trigonal OPtTe [P3m1] was studied in rev-vdW-DF2, where its a-axis lattice constant equals 3.663 Å, its c equals 4.265 Å, its density ρ equals 11.35 g cm⁻³ and its mean distance to the closest neighbouring atom equals 2.427 Å.

Within GGA-PBE, tetragonal As<sub>2</sub>Ni<sub>4</sub>Zr [P4<sub>2</sub>/mnm] is found to have an a-axis lattice constant of 7.080 Å and a c of 3.752 Å.

Within LDA, orthorhombic O<sub>6</sub>Pb<sub>2</sub>TiZr [Pmm2] is found to have an a-axis lattice constant of 3.982 Å, a lattice constant b of 7.885 Å, a c of 4.205 Å, a density ρ of 8.170 g cm⁻³ and a mean distance to the closest neighbouring atom of 2.026 Å.

rhombohedral Ag<sub>3</sub>CrNi<sub>3</sub>O<sub>8</sub> [R-3m] was studied in PBE+U, where its a-axis lattice constant equals 5.950 Å and its c equals 18.52 Å.

hexagonal Ba<sub>3</sub>MnO<sub>9</sub>Ru<sub>2</sub> [P6<sub>3</sub>/mmc] was studied in PBE+U, where its a-axis lattice constant equals 5.848 Å and its c equals 14.36 Å.

sillimanite (Al<sub>2</sub>O<sub>5</sub>Si) (-0.8% biaxial strain in the (100) plane) was studied in r²SCAN, where its a-axis lattice constant equals 7.733 Å, its lattice constant b equals 5.722 Å, its c equals 7.437 Å, its density ρ equals 3.271 g cm⁻³, its mean distance to the closest neighbouring atom equals 1.673 Å and its distance from aluminum to the closest atom in its first coordination shell equals 1.708 Å. Experimentally, Al2O5Si (Pnma) has a = 7.681, b = 5.777, c = 7.488 Å (298 K, diffraction, on the paper's own axes). Experimentally, unstrained Al2O5Si (sillimanite, Pnma) has a density of 3.2 g/cm³ (specific gravity).

Within GGA-PBEsol, tetragonal AlCdS<sub>4</sub>Sb [I-4] (at 3 GPa) is found to have an a-axis lattice constant of 5.385 Å, a c of 10.86 Å, a density ρ of 4.106 g cm⁻³, a mean distance to the closest neighbouring atom of 2.342 Å, a distance from sulfur to the closest atom in its first coordination shell of 2.251 Å and a longest center-to-vertex distance in the S coordination polyhedron of 2.629 Å.

Within GGA-PBEsol, monoclinic BaBiO<sub>3</sub> [C2/m] is found to have an a-axis lattice constant of 10.63 Å, a lattice constant b of 6.137 Å, a c of 6.202 Å, a density ρ of 7.934 g cm⁻³, a mean distance to the closest neighbouring atom of 2.265 Å and a cell angle beta (conventional cell) of 125.3 deg. In the lab, it shows a = 6.182, b = 6.136, c = 8.663 Å (monoclinic distorted perovskite, ceramic, 300 K, X-ray powder diffraction, on the paper's own axes). In the lab, BaBiO3 (orthorhombic) shows a density of 7.88 g/cm³.

Within LDA, tetragonal Cu<sub>2</sub>IN [I-4m2] (at 6 GPa) is found to have an a-axis lattice constant of 3.490 Å, a c of 11.63 Å, a density ρ of 6.283 g cm⁻³, a mean distance to the closest neighbouring atom of 1.970 Å, a distance from iodine to the closest atom in its first coordination shell of 2.513 Å and a longest center-to-vertex distance in the I coordination polyhedron of 2.513 Å.

phenacite-type Ge<sub>3</sub>N<sub>4</sub> was studied in GGA-PBE, where its a-axis lattice constant equals 8.157 Å, its c equals 3.124 Å, its density ρ equals 5.054 g cm⁻³, its mean distance to the closest neighbouring atom equals 1.860 Å, its distance from nitrogen to the closest atom in its first coordination shell equals 1.858 Å and its longest center-to-vertex distance in the N coordination polyhedron equals 1.871 Å. Experiment gives Ge3N4 (P63/m) a = 8.032, c = 3.078 Å (β). Experiment gives Ge3N4 (phase not stated) a density of 5.2 g/cm³.

rhombohedral As<sub>3</sub>GaIn<sub>3</sub>P [R3m] was studied in GGA-PBE, where its a-axis lattice constant equals 4.258 Å, its c equals 41.89 Å, its density ρ equals 5.074 g cm⁻³ and its mean distance to the closest neighbouring atom equals 2.584 Å.

orthorhombic GeSiTi [F222] (+0.5% biaxial strain in the (001) plane) was studied in GGA-PBEsol, where its a-axis lattice constant equals 4.901 Å, its lattice constant b equals 8.405 Å, its c equals 8.601 Å, its density ρ equals 5.571 g cm⁻³, its mean distance to the closest neighbouring atom equals 2.572 Å and its distance from silicon to the closest atom in its first coordination shell equals 2.571 Å.

thortveitite-type As<sub>2</sub>Cd<sub>2</sub>O<sub>7</sub> was studied in GGA-PBEsol, where its a-axis lattice constant equals 6.983 Å, its lattice constant b equals 9.097 Å, its c equals 4.906 Å, its density ρ equals 5.293 g cm⁻³, its mean distance to the closest neighbouring atom equals 1.800 Å and its cell angle beta (conventional cell) equals 101.6 deg. Experimentally, it has a = 6.945, b = 9.037, c = 4.853 Å (X-ray diffraction, on the paper's own axes).

Within PBE+D3(BJ), monoclinic In<sub>3</sub>SSe<sub>2</sub> [Cm] (-1% biaxial strain in the (100) plane) is found to have an a-axis lattice constant of 20.18 Å, a lattice constant b of 3.947 Å, a c of 9.326 Å, a density ρ of 5.299 g cm⁻³, a mean distance to the closest neighbouring atom of 2.595 Å and a distance from indium to the closest atom in its first coordination shell of 2.540 Å.

Within GGA-PBEsol, orthorhombic O<sub>6</sub>Pb<sub>2</sub>SbV [Pmm2] (+0.5% uniaxial strain along [010]) is found to have an a-axis lattice constant of 4.044 Å, a lattice constant b of 8.021 Å, a c of 4.082 Å, a density ρ of 8.567 g cm⁻³, a mean distance to the closest neighbouring atom of 2.040 Å and a distance from oxygen to the closest atom in its first coordination shell of 1.765 Å.

Within PBE+U, hexagonal CrLi<sub>6</sub>Na<sub>2</sub>O<sub>6</sub> [P6<sub>3</sub>cm] is found to have an a-axis lattice constant of 6.014 Å and a c of 10.52 Å.

Within GGA-PBEsol, tetragonal Fe<sub>3</sub>Ni<sub>2</sub> [I4/mmm] is found to have an a-axis lattice constant of 2.882 Å, a c of 13.31 Å, a density ρ of 8.560 g cm⁻³ and a mean distance to the closest neighbouring atom of 2.418 Å.

TaMoSTe3 [P3m1] was studied in rev-vdW-DF2, where its a-axis lattice constant equals 3.510 Å, its c equals 13.63 Å, its density ρ equals 7.895 g cm⁻³, its mean distance to the closest neighbouring atom equals 2.660 Å, its distance from sulfur to the closest atom in its first coordination shell equals 2.481 Å and its longest center-to-vertex distance in the S coordination polyhedron equals 2.481 Å.

Within GGA-PBE, tetragonal La<sub>2</sub>MoO<sub>6</sub> [I-42m] is found to have an a-axis lattice constant of 4.314 Å, a c of 16.24 Å, a density ρ of 5.161 g cm⁻³ and a mean distance to the closest neighbouring atom of 2.071 Å. Measurements on it find a = 4.089, c = 15.99 Å (diffraction).

Within GGA-PBE, tetragonal B<sub>4</sub>Ir<sub>2</sub>Mn<sub>2</sub>Tb [P4<sub>2</sub>] is found to have an a-axis lattice constant of 7.302 Å and a c of 3.942 Å.

Within GGA-PBE, ZrRuC [P-62m] (+1.2% biaxial strain in the (11-20) plane) is found to have an a-axis lattice constant of 6.372 Å, a c of 3.346 Å, a density ρ of 8.742 g cm⁻³, a mean distance to the closest neighbouring atom of 2.386 Å, a distance from carbon to the closest atom in its first coordination shell of 2.230 Å and a longest center-to-vertex distance in the C coordination polyhedron of 2.553 Å.

Within GGA-PBE, layered hexagonal AlN (+2.4% uniaxial strain along [0001]) is found to have an a-axis lattice constant of 3.294 Å, a c of 4.288 Å, a density ρ of 3.380 g cm⁻³, a mean distance to the closest neighbouring atom of 1.902 Å, a distance from nitrogen to the closest atom in its first coordination shell of 1.902 Å and a longest center-to-vertex distance in the N coordination polyhedron of 2.144 Å. As measured, unstrained AlN (P63mc) has a density of 3.255 g/cm³.

Within GGA-PBEsol, La2RuAlO6 [P4/mmm] (at 1.5 GPa) is found to have an a-axis lattice constant of 3.844 Å, a c of 7.675 Å, a density ρ of 7.349 g cm⁻³, a mean distance to the closest neighbouring atom of 2.052 Å, a distance from aluminum to the closest atom in its first coordination shell of 1.837 Å and a longest center-to-vertex distance in the Al coordination polyhedron of 1.922 Å.

rhombohedral AgNi [R-3m] (+1% biaxial strain in the (11-20) plane) was studied in GGA-PBE, where its a-axis lattice constant equals 2.756 Å, its c equals 13.35 Å, its density ρ equals 9.537 g cm⁻³, its mean distance to the closest neighbouring atom equals 2.719 Å, its distance from silver to the closest atom in its first coordination shell equals 2.719 Å and its longest center-to-vertex distance in the Ag coordination polyhedron equals 2.756 Å.

Within GGA-PBEsol, Fe3CoPd4Ni4 [Pmm2] (-1.6% biaxial strain in the (001) plane) is found to have an a-axis lattice constant of 3.565 Å, a lattice constant b of 3.574 Å, a c of 11.28 Å, a density ρ of 10.24 g cm⁻³, a mean distance to the closest neighbouring atom of 2.524 Å and a distance from cobalt to the closest atom in its first coordination shell of 2.524 Å.

Within GGA-PBE, trigonal C<sub>3</sub>Ge<sub>4</sub>Sn [P3m1] (+1% biaxial strain in the (0001) plane) is found to have an a-axis lattice constant of 3.549 Å, a c of 12.08 Å, a density ρ of 5.612 g cm⁻³, a mean distance to the closest neighbouring atom of 2.005 Å, a distance from tin to the closest atom in its first coordination shell of 2.197 Å and a longest center-to-vertex distance in the Sn coordination polyhedron of 2.197 Å.

Within GGA-PBE, orthorhombic Al<sub>3</sub>La<sub>2</sub>O<sub>9</sub>Y [Cmmm] (+1% biaxial strain in the (001) plane) is found to have an a-axis lattice constant of 5.401 Å, a lattice constant b of 16.19 Å, a c of 3.751 Å, a density ρ of 5.992 g cm⁻³, a mean distance to the closest neighbouring atom of 2.046 Å and a distance from aluminum to the closest atom in its first coordination shell of 1.875 Å.

Within GGA-PBEsol, ScB2P3 [Cmcm] is found to have an a-axis lattice constant of 3.300 Å, a lattice constant b of 20.78 Å, a c of 4.816 Å, a density ρ of 3.208 g cm⁻³ and a mean distance to the closest neighbouring atom of 1.956 Å.

Within GGA-PBEsol, LaBrCl2 [Pm] (+3% uniaxial strain along [100]) is found to have an a-axis lattice constant of 7.726 Å, a lattice constant b of 4.313 Å, a c of 7.625 Å, a density ρ of 4.356 g cm⁻³, a mean distance to the closest neighbouring atom of 2.945 Å and a distance from lanthanum to the closest atom in its first coordination shell of 2.895 Å.

Within r²SCAN, monoclinic GePdPtSi [P2<sub>1</sub>/m] (-1% biaxial strain in the (100) plane) is found to have an a-axis lattice constant of 5.720 Å, a lattice constant b of 3.570 Å, a c of 6.080 Å, a density ρ of 10.76 g cm⁻³, a mean distance to the closest neighbouring atom of 2.449 Å and a distance from silicon to the closest atom in its first coordination shell of 2.413 Å.

tetragonal Se<sub>4</sub>TiZr [P-4m2] (at 0.5 GPa) was studied in GGA-PBEsol, where its a-axis lattice constant equals 4.491 Å, its c equals 6.492 Å, its density ρ equals 5.771 g cm⁻³ and its mean distance to the closest neighbouring atom equals 2.610 Å.

orthorhombic BaNiSn<sub>4</sub> [Pnma] was studied in GGA-PBE, where its a-axis lattice constant equals 8.416 Å, its lattice constant b equals 4.381 Å and its c equals 18.58 Å.